Calculated properties

[PBE0@PBE] SnGeO₄ (Cmmm), +2% biaxial strain in the (001) plane: theoretical E_g^dir = 3.272 eV
[SCAN] Ge₂Y₂Te₅ (P3̄m1): effective mass of electrons = 0.70 m0
[DFT (PBEsol)] tetragonal ZrOS (P4/nmm): cell volume per atom = 13.4 Å³/atom; vs experiment: ZrOS (P213): volume 15.40 Å³/atom (diffraction)
[MEAM (force field)] MnCoNi₆ (P4/mmm), -2% uniaxial strain along [001]: cell volume per atom = 11.1 Å³/atom
[DFT (PBEsol)] LaZn₃Si₂ (P6/mmm): formation energy per atom = -0.21 eV/atom
[PET-OMat-S (machine-learned potential)] W3Fe (R-3m): cell volume per atom = 15.2 Å³/atom
[optB86b-vdW] AuGa₃ (I4/mmm): density of electronic states g(E) within roughly 0.2 eV on either side of the Fermi level = 0.387 states/eV per atom, ⟨v_F⟩ = 12.51 10⁵ m/s
[DFT (PBEsol)] LiNa₃O₂ (R3̄m) (remark: without LO-TO splitting): highest-frequency Γ mode without LO–TO splitting = 778 cm-1